crystal & space group & system & experiment & method & remark & result \\
\hline
Cd$_2$Nb$_2$S$_7$ & C2/m, no. 12 & - & - & r2SCAN+rVV10 & doubtful: it includes the strain energy of another functional's geometry & formation energy -0.77 eV/atom \\
SrGa2S4 & I422 & - & - & HSE06+BSE & - & refractive index at 589 nm with excitons 2.469 \\
AuAsS & Pnma & - & - & DFT-PBEsol & - & density of states within about 0.4 eV of the Fermi level 0.203 states/eV per atom; shear modulus (Hill average) 10.88 GPa; Young's modulus (Hill average) 31.03 GPa; Poisson's ratio (Hill average) 0.425; longitudinal speed of sound in a polycrystal 3.339 km/s; transverse speed of sound in a polycrystal 1.202 km/s \\
Cu$_3$Zn & P$\bar{6}$m2, no. 187 & - & - & DFT-HSE06 & - & density of states within about 0.2 eV of the Fermi level 0.239 states/eV per atom; mean Fermi velocity 11.43 10⁵ m/s \\
Hf2ZrSnSe8 & P3m1 & +1.2% shear strain between [11-20] and [0001] & - & HSE06+D3(BJ) & - & computed band gap 1.04 eV \\
SrMg4 & Fmmm & - & - & DFT-PBEsol & - & density of states within about 0.4 eV of the Fermi level 0.631 states/eV per atom; highest zone-centre vibration of the computed cell 274.5 cm⁻¹ \\
TaPt$_2$ & Cmcm, no. 63 & +0.75% uniaxial deformation along [100] & unstrained TaPt2 (Cmcm): volume 15.90 Å³/atom (diffraction) & DFT-HSE06 & - & volume 16.1 Å³/atom \\
GaAl$_2$As$_2$Sb & I$\bar{4}$m2, no. 119 & - & - & DFT-r2SCAN & - & volume 25.0 Å³/atom \\
CaAgF4 & I4/mcm & - & - & SCAN+rVV10 & doubtful: it includes the strain energy of another functional's geometry & formation energy -2.79 eV/atom \\
NaNbF$_6$ & Fm$\bar{3}$m, no. 225 & - & a = 8.28 Å (cubic, NaSbF6 type, X-ray diffraction) & DFT-HSE06 & - & density 2.581 g/cm³; mean distance to the nearest neighbour 1.946 Å; lattice constant a 8.395 Å \\
Zn$_3$MoO$_6$ & R$\bar{3}$, no. 148 & - & - & DFT-PBEsol & without LO-TO splitting & highest zone-center phonon frequency 794 cm-1 \\
BeAu$_2$Br$_4$ & I$\bar{4}$2m, no. 121 & - & - & DFT-r2SCAN & - & formation energy -0.51 eV/atom \\
ordered SrSb$_{2.5}$As$_{0.5}$ & Cm, no. 8 & - & - & DFT-HSE06 & - & computed band gap 0.27 eV \\
Pt$_7$Zn & Fm$\bar{3}$m, no. 225 & - & - & GFN1-xTB (tight binding) & - & lowest optical phonon at the zone centre (negative if imaginary) 49.96 cm⁻¹ \\
AgC2N3 & Pnma & -1% uniaxial strain along [001] & - & B1WC & - & computed smallest direct gap 5.075 eV \\
Ti$_3$FeAl$_4$ & P4/mmm, no. 123 & - & - & DFT-HSE06 & - & computed band gap 0.00 eV \\
ScZrPSe & R3m, no. 160 & - & - & rev-vdW-DF2 & - & volume 19.6 Å³/atom \\
Mg2CdZnSe4 & P-42m & - & - & DFT-PBEsol & - & static dielectric constant 8.8 \\
Cd$_2$Mg$_3$S$_3$Se$_2$ & R3m, no. 160 & - & - & DFT-r2SCAN & without LO-TO splitting & highest zone-center phonon frequency 371 cm-1 \\
ordered Ba$_{0.25}$Ca$_{0.75}$Ge$_2$ & R32, no. 155 & -1.5% uniaxial deformation along [0001] & - & HISS & - & energy relative to the unstrained cell 1.656 meV/atom; uniaxial stress, positive in tension -1.422 GPa \\
TiIrRhIn & I$\bar{4}$m2, no. 119 & -1% biaxial strain parallel to (001) & - & DFT-r2SCAN & - & volume 15.4 Å³/atom \\
BaCuSn$_3$ & I4mm, no. 107 & +1% biaxial strain parallel to (100) & - & DFT-r2SCAN & - & lowest optical phonon at the zone centre (negative if imaginary) 65.58 cm⁻¹ \\
TiCu3 & Pmmn & - & - & DFT-HSE06 & - & lowest optical phonon at the zone centre (negative if imaginary) 99.50 cm⁻¹ \\
FrTl$_2$TaO$_4$ & I$\bar{4}$2m, no. 121 & - & - & HISS & - & computed smallest direct gap 2.981 eV; hole mass (harmonic mean over directions) 0.739 m_e \\
Li$_2$CuGaF$_6$ & C2/m, no. 12 & - & - & r2SCAN+D4 & - & computed band gap 2.72 eV \\
Hf$_2$N & R$\bar{3}$m, no. 166 & - & - & HSE12s & - & density of states within about 0.2 eV of the Fermi level 0.638 states/eV per atom; mean Fermi velocity 4.311 10⁵ m/s \\
TiSeHI & R3m, no. 160 & - & - & r2SCAN+D3(BJ) & - & formation energy -0.90 eV/atom \\
CuAl2-type Ta$_2$Ni & - & - & volume 15.69 Å³/atom (diffraction) & DFT-PBEsol & - & volume 15.2 Å³/atom \\
Rb2AgTlI4 & P2/m & - & - & AK13 & doubtful & mean electron effective mass 1.81 m_e \\
GaZrN$_2$ & C2/m, no. 12 & - & - & DFT-r2SCAN & - & density of states within about 0.4 eV of the Fermi level 0.238 states/eV per atom \\
ordered ZrS$_{0.5}$Se$_{0.5}$Te & Imm2 & - & - & N12 & - & volume 28.1 Å³/atom \\
GaAl2As3 & P3m1 & - & - & PBEsol+D3 & - & computed band gap 1.24 eV \\